With PBEsol, we obtain for orthorhombic LiMgGaO3 [Imm2, orthorhombic] (remark: doubtful) a hole mass (harmonic mean over directions) of 1.561 m_e.
Calculations on orthorhombic MgCuPtZn3 [Amm2, orthorhombic] with SevenNet-l3i5 (machine-learned potential) yield a highest zone-centre vibration of the computed cell of 268.6 cm⁻¹ and an energy of mixing from MgPt2Zn3 and MgCu2Zn3 in the P6/mmm structure of -24.56 meV/atom.
Calculations on rhombohedral VRh3 [R-3m, rhombohedral] with MACE-MPA-0 (machine-learned potential) yield a volume of 13.9 Å³ per atom. When VRh3 (Pm-3m) is measured, the volume is 13.66 Å³/atom (diffraction).
With r²SCAN, we obtain for monoclinic CaWO4 (calcium wolframate) [P2/c, monoclinic] a lowest optical phonon at the zone centre (negative if imaginary) of 80.43 cm⁻¹.
Calculations on orthorhombic ZrAuLi2 [Pmm2, orthorhombic] with PBEsol yield a volume of 17.8 Å³ per atom.
Calculations on tetragonal ScZrCu6 [P4/mmm, tetragonal] with WC yield a density of states within about 0.2 eV of the Fermi level of 0.887 states/eV per atom.
Calculations on tetragonal BaLaZr2O5 [P4/mmm, tetragonal] (fixed BaLaTi2O5 cell) with vdW-DF2 yield a density of states within about 0.2 eV of the Fermi level of 0.195 states/eV per atom.
With PBEsol, we obtain for trigonal Hf2CN4 [P-3m1, trigonal] a lowest optical phonon at the zone centre (negative if imaginary) of 115.2 cm⁻¹, a mean electronic relative permittivity of 6.537, a mean linear thermal expansion coefficient at 300 K of 6.454 10⁻⁶/K, a thermal expansion coefficient across the c axis at 300 K of 6.332 10⁻⁶/K, a thermal expansion coefficient along the c axis at 300 K of 6.697 10⁻⁶/K and a mean Grüneisen parameter at 300 K of 1.485.